Calculated properties

## hexagonal Ca₅(O₂)(PO₄)₃ (P6₃/m, No. 176)
HSE06 results
computed E_gap: 2.3 eV

## rhombohedral MgNi₂SbO₆ (R3, No. 146)
HSE06 results
computed E_gap: 0.2 eV

## tetragonal cesium ytterbium chloride Cs₂YbCl₄ (I4/mmm, No. 139)
GW (G0W0@r2SCAN) results
computed E_gap: 2.8 eV

## Bi3NiMn2O9 (C2/c)
HSE06 results
computed E_gap: 0.2 eV

## trigonal BaInTeO₆ (P312, No. 149)
HSE06 results
computed E_gap: 0.4 eV

## kesterite copper zinc germanium sulfide (I-4, No. 82), structure relaxed at the r²SCAN level
G0W0@HSE06 results
computed E_gap: 2.2 eV
experimental value: band gap 2.25 eV (single crystal, spectroscopic ellipsometry at room temperature)

## cubic strontium americium vanadium oxide Sr₂AmVO₆ (Fm-3m, No. 225)
HSE06 results
computed E_gap: 1.3 eV

## triclinic cesium plutonium oxide CsPu₂O₆ (P-1, No. 2)
r²SCAN results
computed E_gap: 0.8 eV

## cubic barium rhodium zirconium oxide Ba₂RhZrO₆ (Fm-3m, No. 225)
HSE06 results
computed E_gap: 0.5 eV

## orthorhombic silver copper sulfide (Cmcm, No. 63)
GW (G0W0@r2SCAN) results
computed E_gap: 0.9 eV
experimental value: AgCuS (room-temperature orthorhombic (beta), Cmc21): band gap 0.9 eV (optical diffuse reflectance)

## monoclinic barium calcium tantalum oxide Ba₂CaTaO₆ (C2/m, No. 12)
HSE06 results
computed E_gap: 0.2 eV

## TiVO3 (R-3)
GW (G0W0@r2SCAN) results
computed E_gap: 0.8 eV